Computed values

1. O10Ta3V in Pm, No. 6, uniaxial strain ε = +2% along [100]: hybrid DFT (HSE06) computed E_gap 2.98 eV
2. MgS4SeZn4 in R3m, No. 160, uniaxial strain ε = +4.5% along [0001]: DFT (PBE) electron effective mass 0.16 m_e
3. Sr3TiCr2O9 in P-3m1: PBE+U lattice constant a 5.587 Å, c 13.73 Å
4. As4Si3 in P6_3/m, No. 176: DFT (PBE) (remark: doubtful) isotropic shear modulus μ (Hill approximation) 16.60 GPa, Young's modulus (Voigt–Reuss–Hill average) 44.99 GPa, elastic stiffness c11 77.11 GPa, elastic stiffness c12 39.24 GPa, elastic stiffness c13 35.04 GPa, elastic stiffness c33 95.28 GPa
5. Te4Ti5 in I4/m, No. 87: LAK (remark: doubtful: it includes the strain energy of another functional's geometry) formation energy per atom -0.61 eV atom⁻¹
6. MgO2Zn in P3m1, No. 156, +1% equibiaxial strain in (0001): PBE+D3 E_strained − E_unstrained 1.106 meV per atom, mean in-plane stress σ∥ (positive = tensile) 1.857 GPa
7. V3Se4 in C2/m, spins alternating (010) planes: DFT (PBEsol) mean atomic volume 17.1 Å³ per atom; vs experiment: V3Se4 (C2/m): volume = 18.24 Å³/atom (diffraction)
8. Pb8SeTe7 in C2/m, +1.6% uniaxial strain along [010]: GFN1-xTB (tight binding) E_strained − E_unstrained 1.260 meV per atom, uniaxial stress σ (positive in tension) 0.862 GPa